{"formula": "Ag2 B1 Ga1 Se4", "sg": "No. 82", "xc": "G0W0 from r²SCAN", "least direct gap by G0W0 from r2SCAN [eV]": 2.06, "excess of the least direct gap over the band gap by G0W0 from r2SCAN [eV]": 0.00}
{"formula": "RbTaO2(OH)2", "sg": "P31m", "xc": "G0W0 from r²SCAN", "least direct gap by G0W0 from r2SCAN [eV]": 6.16, "excess of the least direct gap over the band gap by G0W0 from r2SCAN [eV]": 0.54}
{"formula": "B2 Na3 O6 Sc1", "sg": "No. 58", "xc": "G0W0 from r²SCAN", "least direct gap by G0W0 from r2SCAN [eV]": 5.97, "excess of the least direct gap over the band gap by G0W0 from r2SCAN [eV]": 0.00}
{"formula": "Br2 Cl1 Ga1 O6", "sg": "No. 4", "xc": "G0W0 from r²SCAN", "least direct gap by G0W0 from r2SCAN [eV]": 5.18, "excess of the least direct gap over the band gap by G0W0 from r2SCAN [eV]": 0.09}
{"formula": "ordered GaSe0.25S0.75", "sg": "No. 160", "case": "start: r²SCAN", "xc": "G0W0 from r²SCAN", "least direct gap by G0W0 from r2SCAN [eV]": 2.72, "excess of the least direct gap over the band gap by G0W0 from r2SCAN [eV]": 0.00}
{"formula": "cubic perovskite cesium tin chloride", "case": "start: r²SCAN", "xc": "G0W0 from r²SCAN", "least direct gap by G0W0 from r2SCAN [eV]": 1.87, "excess of the least direct gap over the band gap by G0W0 from r2SCAN [eV]": 0.00, "lab value": "band gap = 2.83 eV (cubic perovskite, powder, 300 K, UV-visible diffuse reflectance)"}
{"formula": "Ca5 Mg1 P4", "sg": "No. 31", "case": "start: r²SCAN", "xc": "G0W0 from r²SCAN", "least direct gap by G0W0 from r2SCAN [eV]": 2.61, "excess of the least direct gap over the band gap by G0W0 from r2SCAN [eV]": 0.00}
{"formula": "Ca1 N2 Ti1", "sg": "No. 59", "case": "start: r²SCAN", "xc": "G0W0 from r²SCAN", "least direct gap by G0W0 from r2SCAN [eV]": 1.98, "excess of the least direct gap over the band gap by G0W0 from r2SCAN [eV]": 0.00}
{"formula": "Ca4 Mg1 N6 Si2", "sg": "No. 12", "case": "start: r²SCAN", "xc": "G0W0 from r²SCAN", "least direct gap by G0W0 from r2SCAN [eV]": 4.42, "excess of the least direct gap over the band gap by G0W0 from r2SCAN [eV]": 0.42}
{"formula": "trigonal potassium hexafluorogermanate", "case": "start: r²SCAN", "xc": "G0W0 from r²SCAN", "least direct gap by G0W0 from r2SCAN [eV]": 11.54, "excess of the least direct gap over the band gap by G0W0 from r2SCAN [eV]": 0.02}
{"formula": "rubidium pyroselenite", "sg": "No. 1", "xc": "G0W0 from r²SCAN", "least direct gap by G0W0 from r2SCAN [eV]": 6.61, "excess of the least direct gap over the band gap by G0W0 from r2SCAN [eV]": 0.10}
{"formula": "Ba1 H5 Na1 Pt1", "sg": "No. 44", "xc": "G0W0 from r²SCAN", "least direct gap by G0W0 from r2SCAN [eV]": 2.47, "excess of the least direct gap over the band gap by G0W0 from r2SCAN [eV]": 0.02}